First-principles data

When SnSi₄C₅ (space group P3m1, #156) (uniaxial [0001] strain of +2%, laterally clamped) is calculated with MACE-MPA-0 (machine-learned potential), the E(ε) − E(0) is 6.127 meV per atom and the uniaxial tensile stress (negative in compression) is 8.249 GPa.
When AuIn2Sn2 (space group Aea2) (+3% biaxial strain in the (001) plane) is calculated with GGA-PBE (remark: doubtful), the density of electronic states g(E) within roughly 0.2 eV on either side of the Fermi level is 0.484 states/eV per atom.
We ran GGA-PBE on rocksalt barium telluride (under uniaxial strain of +1.2% in the [001] direction) and found that its lowest zone-center optical phonon frequency (negative if imaginary) is 79.51 cm-1, its average high-frequency dielectric constant is 5.947 and its isotropically averaged refractive index n(λ → ∞) is 2.439. Experiment gives unstrained BaTe (cubic, Fm-3m) a refractive index of 2.44 (at 589 nm, 298 K). Experiment gives unstrained BaTe (rock-salt, Fm-3m) an electronic permittivity of 5.66.
We ran GGA-PBE on InScN2 (space group P3m1) (at 6 GPa) and found that its static k value is 12.7.
When Ni₂CoFe (space group Pmm2, #25) is calculated with optB86b-vdW, the density of electronic states g(E) within roughly 0.2 eV on either side of the Fermi level is 1.039 states/eV per atom, the ⟨vF⟩ is 2.609 10⁵ m/s, the DOS spin polarization near EF is -67.30 % and the largest single-site spin moment (m_max) is 2.569 Bohr magnetons.
When hexagonal molybdenum ditelluride (uniaxial [1-100] strain of +3.6%, laterally clamped) is calculated with r²SCAN+rVV10, the calculated Eg^dir is 0.955 eV. When unstrained MoTe2 (P63/mmc) is measured, the smallest direct gap is 1.06 eV (spectroscopic ellipsometry).
We ran r²SCAN on HgCdSe₂ (space group R3m, #160) and found that its atomic volume is 29.3 Å³ per atom.
We ran optB88-vdW on HgCd₃Te₄ (space group Pm, #6) (under uniaxial strain of +1.5% in the [010] direction) and found that its atomic volume is 37.2 Å³ per atom.
We ran MACE-MPA-0 (machine-learned potential) on MoTiN₂ (space group P6₃/mmc, #194) (+2% biaxial strain parallel to (0001), zero out-of-plane strain) and found that its E(ε) − E(0) is 20.00 meV per atom and its mean in-plane stress σ∥ (positive = tensile) is 15.17 GPa.
We ran r²SCAN on EuGe2-type calcium disilicide (space group P-3m1, #164) (remark: without LO-TO splitting) and found that its ω_max(Γ) is 438 cm-1. Experimentally, CaSi2 (layered Zintl phase, R-3m) has a highest zone-centre phonon of 415 cm⁻¹ (powder, Raman spectroscopy).
When Hf₂Ta₃C₅ (space group I4/mmm, #139) (lattice fixed to that of Ta₃Ti₂C₅) is calculated with LAK, the density of electronic states g(E) within roughly 0.2 eV on either side of the Fermi level is 0.231 states/eV per atom.
We ran rev-vdW-DF2 on MgSnO2 (space group Pm) and found that its formation enthalpy is -1.92 eV atom⁻¹.
We ran PET-OMat-S (machine-learned potential) on insoluble anhydrite (calcium sulfate) ((001) in-plane biaxial strain of -2.4%) and found that its atomic volume is 12.7 Å³ per atom. As measured, unstrained CaSO4 (Cmcm) has a volume of 12.71 Å³/atom (diffraction).
When SnNiCu₂ (space group Amm2, #38) (under uniaxial strain of +0.75% in the [100] direction) is calculated with GGA-PBEsol, the lattice parameter a is 4.284 Å, the lattice constant b is 5.416 Å, the unit-cell edge length c is 9.190 Å, the density is 9.484 g/cc, the mean distance to the closest neighbouring atom is 2.563 Å and the minimum distance from Cu to its nearest neighbors is 2.509 Å.
We ran r²SCAN+D3(BJ)-ATM on CuMg₅O₆ (space group Cm, #8) (remark: doubtful: it includes the strain energy of another functional's geometry) and found that its formation enthalpy is -2.55 eV atom⁻¹.
We ran GGA-PBE on ZnMgO₂ (space group P3m1, #156) ((10-10) in-plane biaxial strain of +2%) and found that its lowest zone-center optical phonon frequency (negative if imaginary) is 126.5 cm-1, its average high-frequency dielectric constant is 3.804 and its isotropically averaged refractive index n(λ → ∞) is 1.950.
When Ga₅P₃As₂ (space group R3m, #160) is calculated with GGA-PBE, the formation enthalpy is -0.39 eV atom⁻¹.
We ran GGA-PBEsol on BST50 (space group P4/mmm, #123) and found that its atomic volume is 12.2 Å³ per atom.
We ran DFT-LDA on Al₂GaIn₄P₇ (space group R3m, #160) (remark: doubtful: it includes the strain energy of another functional's geometry) and found that its formation enthalpy is -0.32 eV atom⁻¹.
We ran GGA-PBE on a 2D sheet of SnSeTe and found that its density of electronic states g(E) within roughly 0.2 eV on either side of the Fermi level is 0.631 states/eV per atom.
We ran GGA-PBEsol on MgHgO2 (space group P3m1) and found that its c11 is 120.0 GPa, its c12 is 91.98 GPa, its c13 is 94.23 GPa, its c33 is 220.2 GPa and its c44 is -0.56 GPa.
When osbornite (titanium nitride) ((001) in-plane biaxial strain of -4.5%) is calculated with DFT-LDA, the density of electronic states g(E) within roughly 0.2 eV on either side of the Fermi level is 0.356 states/eV per atom, the ⟨vF⟩ is 7.929 10⁵ m/s, the E(ε) − E(0) is 108.5 meV per atom and the mean in-plane stress σ∥ (positive = tensile) is -46.21 GPa.
When 3R-tantalum disulfide is calculated with optB88-vdW, the D(EF) is 0.800 states/eV per atom and the ⟨vF⟩ is 2.687 10⁵ m/s.
When Mo₃TaS₅Te₃ (space group Pm, #6) is calculated with PBE+D3(BJ), the lattice parameter a is 5.734 Å, the lattice constant b is 3.214 Å, the unit-cell edge length c is 13.04 Å, the density is 6.992 g/cc, the mean distance to the closest neighbouring atom is 2.495 Å and the lattice parameter β (conventional cell) is 90.32 deg.
We ran Stillinger-Weber (force field) on Zn₂Cd₂S₃Se (space group Pm, #6) and found that its atomic volume is 22.9 Å³ per atom.
When AgW₂ (space group Fmmm, #69) is calculated with GGA-PBEsol, the formation enthalpy is 0.41 eV atom⁻¹.
When CoGe2TeO6 (space group Fm-3m) is calculated with revTPSS (remark: doubtful: it includes the strain energy of another functional's geometry), the formation enthalpy is -0.68 eV atom⁻¹.
When BiPd₂Gd₂ (space group P4/mbm, #127) is calculated with PBE+U, the lattice parameter a is 7.832 Å and the unit-cell edge length c is 3.878 Å.
When D0a AlCu₃ is calculated with DFT-LDA, the atomic volume is 11.5 Å³ per atom.
When Ga₃InTe₄ (space group P3m1, #156) (under uniaxial strain of +1.5% in the [1-100] direction) is calculated with rVV10, the lattice parameter a is 4.282 Å, the density is 5.232 g/cc, the mean distance to the closest neighbouring atom is 2.675 Å, the minimum distance from In to its nearest neighbors is 2.660 Å, the longest In–X distance (X = first-shell neighbor) is 2.872 Å and the average transverse strain is -0.453 %.
When ZrHf₃O₈ (space group Amm2, #38) (under uniaxial strain of -0.8% in the [100] direction) is calculated with GGA-PBEsol, the longest Zr–X distance (X = first-shell neighbor) is 2.078 Å and the average transverse strain is 0.278 %.
We ran PET-MAD-S 1.6 (machine-learned potential) on TiHfSe₄ (space group Cmmm, #65) (uniaxial [100] strain of +4.5%, laterally clamped) and found that its E(ε) − E(0) is 23.43 meV per atom and its uniaxial tensile stress (negative in compression) is 6.394 GPa.